Simulation summary

Compound	Theory	Calculated max. energy gap near E_F [eV]	Calculated energy separation between the highest filled and lowest empty states [eV]	experimental value
epsilon-MoO3	HSE06	3.282	3.282	MoO3 (orthorhombic alpha-MoO3, Pnma): band gap 3.2 eV